cubic magnesium stannide by r2SCAN → density 3.60 g/cm³, energy above competing phases -65 meV/atom, cohesive energy 2.49 eV/atom; vs experimental value: density 3.53 g/cm³ (antifluorite)
Sr3SiO (R-3c) by DD-RSH-CAM with spin-orbit coupling → calculated band gap 0.54 eV; vs experimental value: Sr3SiO (Pnma): band gap 0.84 eV (powder, diffuse reflectance)